Simulation summary

Calculations on C34H44 (P-1) (at 0.5 GPa) with rVV10 (remark: doubtful: the cell isn't fully relaxed) yield a volume of 7.9 Å³/atom. In the lab, C34H44 (P-1) at ambient pressure shows a volume of 8.63 Å³/atom (223 K, diffraction). Calculations on orthorhombic CdMnSSe (Pmm2) with DFT-PBEsol yield a volume of 24.5 Å³/atom. Calculations on monoclinic C6H14O5 (C2) (at a pressure of 3 GPa) with PET-MAD-S 1.6+D3(BJ) (machine-learned potential) yield a volume of 6.7 Å³/atom. Calculations on LaCrH6 (R-3m) with r2SCAN+rVV10 (remark: not the ground state) yield a volume of 9.5 Å³/atom. Calculations on tetragonal perovskite SrZrO3 (at a pressure of 3 GPa) with DFT-r2SCAN yield a volume of 13.7 Å³/atom. When SrZrO3 (Pnma) at ambient pressure is measured, the volume is 13.79 Å³/atom (diffraction). Calculations on L21 MnCo2Ge (-1.5% (001) biaxial strain) with MS-PBEl yield a volume of 11.3 Å³/atom. With DFT-PBEsol, we obtain for tetragonal MoCo2Pt (I4/mmm) (at a pressure of 10 GPa) a volume of 12.2 Å³/atom. Calculations on CaIrAlSn (Cmc21) (at 2 GPa) with DFT-PBEsol yield a volume of 19.8 Å³/atom. Calculations on tetragonal Na3AsS4 (I-42m) with DFT-r2SCAN yield a volume of 26.7 Å³/atom. Calculations on Ba4Rh2Au2CN (I4/mmm) with DFT-r2SCAN yield a volume of 25.5 Å³/atom. With r2SCAN+rVV10, we obtain for trigonal Co6NiTa2V2 (P3m1) (-1.5% (0001) biaxial strain) a volume of 11.9 Å³/atom. Calculations on Ti4GaC3 MAX phase (+1% (0001) biaxial strain) with DFT-PBEsol yield a volume of 11.8 Å³/atom. Calculations on rhombohedral BaSrPBr (R3m) with DFT-PBEsol yield a volume of 33.5 Å³/atom. With PET-OMAD-S (machine-learned potential), we obtain for AgBiTe2 (R-3m) (started as P-3m1) a volume of 28.2 Å³/atom. As measured, AgBiTe2 (P-3m1) has a volume of 29.89 Å³/atom (diffraction). With EAM (force field), we obtain for NiCu5Pd3 (Imm2) a volume of 12.9 Å³/atom. With PET-OMat-S (machine-learned potential), we obtain for orthorhombic YAlGeO5 (Pbam) a volume of 10.9 Å³/atom. With DFT (LDA), we obtain for monoclinic TaNbReS6 (Cm) a volume of 17.9 Å³/atom. With DFT-r2SCAN, we obtain for tetragonal W4Mo3 (I4/mmm) a volume of 15.8 Å³/atom. Calculations on orthorhombic VCoSi (Pnma) (+2% (010) biaxial strain) with MACE-MPA-0 (machine-learned potential) yield a volume of 12.2 Å³/atom. Measurements on unstrained VCoSi (Pnma) find a volume of 12.23 Å³/atom (293 K, diffraction). Calculations on ψ-Au3In2 with DFT-PBEsol yield a volume of 20.7 Å³/atom. With DFT-PBEsol, we obtain for rhombohedral Ti2Au2C (R-3m) a volume of 14.3 Å³/atom. Calculations on orthorhombic Fe3CoPt2Ni2 (Pmmm) (-1.5% strain applied along the [100] axis) with MACE-MPA-0 (machine-learned potential) yield a volume of 12.7 Å³/atom. Calculations on rhombohedral Ir2Co5 (R-3m) (+1.5% (0001) biaxial strain) with DFT-PBEsol yield a volume of 12.0 Å³/atom. With HSE12, we obtain for B2 VRu (Pm-3m) a volume of 13.0 Å³/atom. Measurements on it find a volume of 13.37 Å³/atom (diffraction).